[derived from G0W0 with the Wannier-Mott model (from r²SCAN)] orthorhombic BaMgAsH (#31): calculated mismatch between the optical gap and 3.1 eV = 0.46 eV
[r²SCAN+U] BaPbFe4O8 (P312): density = 5.21 g/cm³
[HSE06 hybrid DFT] monoclinic Tl₂TiBr₆ (#14): calculated least direct gap = 2.38 eV
[r2SCAN meta-GGA] KReO4 (I41/a): calculated least direct gap = 4.59 eV
[r2SCAN meta-GGA] Li3InGe2 (I41/amd): energy of formation = -0.3 eV/atom
[LAK] MgP4 (P41212): volume = 20 Å³/atom; vs experiment: MgP4 (P21/c): volume = 19.46 Å³/atom (diffraction)
[r²SCAN+rVV10] rhombohedral Fe₃UO₆ (#148): volume = 12 Å³/atom
[HSE06 hybrid DFT] hexagonal FrCsTe (#189): calculated band gap = 2.1 eV
[r2SCAN meta-GGA] rhombohedral Ce₂Cr₂Mn₆Al₉ (#166): energy of formation = -0.2 eV/atom
[r²SCAN+U] monoclinic Bi₂CoFeO₆ (#8): density = 7.84 g/cm³, energy above competing phases = 33 meV/atom
[r2SCAN meta-GGA] Sr2La2Fe4O11 (P4/mmm): energy of formation = -2.6 eV/atom
[HSE06 hybrid DFT] Cs2PdBi2 (Cmcm): calculated least direct gap = 1.28 eV